First-principles data

We ran r²SCAN-L on tetragonal Br5CsPb2 (I4/mcm) and found that its calculated energy gap is 3.3 eV. Experimentally, it has an optical gap of 3.8 eV (powder, diffuse reflectance onset).
When MnPSe3 (R-3) is calculated with revPBE (remark: it relaxed far from the starting structure), the lattice parameter along the a axis is 6.463 Å and the lattice constant c is 28.602 Å. Experimentally, it has a = 6.38, c = 20.023 Å (295 K, powder X-ray diffraction).